Computed values

C11b Al2Fe
functional: r²SCAN
average volume per atom: 13 Å^3/atom

TiTe5 (Cmcm)
functional: optB86b-vdW
average volume per atom: 31 Å^3/atom

BiSb2Te3 (P-3m1)
functional: r2SCAN+rVV10
average volume per atom: 33 Å^3/atom

Sn4HgPb11Te16 (Cm)
functional: HSEsol
average volume per atom: 33 Å^3/atom

CuAlTe2 (I-42d)
functional: r²SCAN
average volume per atom: 27 Å^3/atom

AlNi2Tb2 (Cmmm)
functional: r²SCAN
average volume per atom: 19 Å^3/atom

MnCoGa (P3m1)
functional: r²SCAN
average volume per atom: 12 Å^3/atom

AlLaBaO4 (P212121)
functional: r2SCAN+rVV10
average volume per atom: 15 Å^3/atom

Pt3BaLi2 (P6/mmm)
functional: r²SCAN
average volume per atom: 18 Å^3/atom

RhSr4O6 (R-3c)
functional: r²SCAN
average volume per atom: 15 Å^3/atom

double perovskite NbLuCa2O6
functional: r²SCAN
average volume per atom: 13 Å^3/atom

Pb31GeSe32 (R3m)
functional: r2SCAN+rVV10
average volume per atom: 29 Å^3/atom

MnNb36Si23 (Pmm2)
functional: GGA-PBEsol
average volume per atom: 16 Å^3/atom

Sc2AsS (Pnma)
functional: r²SCAN
average volume per atom: 20 Å^3/atom

Ga2SrAs2 (P2/m)
functional: HSE
average volume per atom: 24 Å^3/atom

Ti4GeN3 (P63/mmc)
functional: r²SCAN
average volume per atom: 11 Å^3/atom

ordered Hg0.25Cd0.75O (Pm-3m)
functional: HSEsol
average volume per atom: 13 Å^3/atom

La2SrSe4 (I-42d)
functional: r2SCAN+rVV10
average volume per atom: 27 Å^3/atom

NiY2BaO5 (Immm)
functional: r2SCAN+U+rVV10
average volume per atom: 14 Å^3/atom
measured: volume 13.65 Å³/atom (diffraction)

tetragonal silver gallium sulfide
functional: HSE06+D3
average volume per atom: 21 Å^3/atom
measured: volume 21.30 Å³/atom (diffraction)

In2Ca3O6 (Pmc21)
functional: HSE
average volume per atom: 13 Å^3/atom

Th5AsSe4 (Immm)
functional: r²SCAN
average volume per atom: 26 Å^3/atom

BiMgCrO5 (P21/c)
functional: r2SCAN+rVV10
average volume per atom: 14 Å^3/atom

Zr3Zn2O8 (P63mc)
functional: r²SCAN
average volume per atom: 13 Å^3/atom

Sn3Sc10Sb3 (P-62m)
functional: r2SCAN+rVV10
average volume per atom: 23 Å^3/atom

CdPd3O4 (Pm-3n)
functional: r²SCAN
average volume per atom: 12 Å^3/atom
measured: volume 11.83 Å³/atom (diffraction)

CaIrIn5 (P4/mmm)
functional: r²SCAN
average volume per atom: 23 Å^3/atom

Cu2CdSnS4 (I-4)
functional: r2SCAN+rVV10
average volume per atom: 21 Å^3/atom

Sc4RuCu3 (P4/mmm)
functional: r²SCAN
average volume per atom: 17 Å^3/atom

UFeGa (P-62m), no spin
functional: r²SCAN
average volume per atom: 16 Å^3/atom

Y16C28O (P1), nonmagnetic calculation
functional: r²SCAN
average volume per atom: 14 Å^3/atom

SnInSc (Cmcm)
functional: r²SCAN
average volume per atom: 23 Å^3/atom